Computed values

We ran DFT-HSE06 on LiAgSiS3 (Cc) and found that its calculated energy band gap is 3.53 eV.
When Y2MgBe2Si2O10 (P21/c) is calculated with DFT-HSE06, the calculated minimum direct band gap is 5.94 eV.
When RbMgF3 (Cmcm) is calculated with DFT-HSE06, the calculated minimum direct band gap is 8.88 eV.
We ran DFT-r2SCAN on ZnSnP2 (P-4m2) and found that its modulus of rigidity is 44 GPa and its modulus of elasticity is 110 GPa.
When CuAmO2 (R-3m) is calculated with DFT-r2SCAN, the ρ is 8.37 g/cm³, the energy above the lowest-energy combination of other phases is 134 meV atom⁻¹ and the cohesion energy is 5.15 eV atom⁻¹.
We ran DFT-r2SCAN on Mg2AlO2N (I4/mmm) and found that its mean atomic volume is 8.9 Å³/atom.
When Na3Ga(PO4)2 (P-1) is calculated with DFT-r2SCAN, the extraction voltage of the most weakly bound Na atom is 4.84 V, the volume occupied by the most loosely bound sodium atom is -1.0 Å^3, the Eb of the most loosely bound Na atom is 4.84 eV, the change in net cell magnetisation due to a single neutral Na vacancy is 1 μ_B and the V_onset for Na extraction is 4.84 V.
When Ba3NTe (Imma) is calculated with DFT-r2SCAN (remark: the magnetic order is undecided), the site magnetic moment (max.) is 0.04 μ_B, the magnetisation μ0M is 0.06 T and the magnitude of the spin polarisation P at the Fermi energy is 35 %.
We ran r2SCAN+rVV10 on Ga2S3 (R-3m) and found that its ρ is 4.15 g/cm³, its energy above the lowest-energy combination of other phases is 144 meV atom⁻¹ and its cohesion energy is 3.73 eV atom⁻¹. Measurements on Ga2S3 (Cc) find a cohesive energy of 3.92 eV per atom (heats of formation). Measurements on Ga2S3 (monoclinic, wurtzite superstructure, Cc) find a density of 3.77 g/cm³.
When Ru5Al6 (Immm) is calculated with DFT-r2SCAN, the magnetic moment per atom is 0.00 Bohr magnetons per atom.
We ran DFT-r2SCAN on the (211) surface of FeRuIrGe (F-43m) and found that its surface energy σ is 1.96 J/m².
We ran r2SCAN+rVV10 on monoclinic GaTe (C2/m) and found that its mean atomic volume is 30.4 Å³/atom. When it is measured, the volume is 29.94 Å³/atom (diffraction).
When W2Pt5Cu2 (I4/mmm) is calculated with DFT-r2SCAN, the ρ is 18.73 g/cm³, the energy above the lowest-energy combination of other phases is 98 meV atom⁻¹, the cohesion energy is 5.98 eV atom⁻¹ and the D(EF) is 0.69 per eV per atom.
When Ni9CdInSnN3 (Amm2) is calculated with DFT-r2SCAN, the r²SCAN adsorption energy of H is -0.44 eV.
We ran r2SCAN+rVV10 on Sr5O4 (C2/m) and found that its ρ is 4.67 g/cm³, its energy above the lowest-energy combination of other phases is 95 meV atom⁻¹, its cohesion energy is 4.96 eV atom⁻¹ and its D(EF) is 0.07 per eV per atom.
We ran DFT-HSE06 on Sb2SeBr4 (P1) and found that its calculated minimum direct band gap is 2.92 eV and its bandgap calculated with spin–orbit coupling (SOC) is 2.56 eV.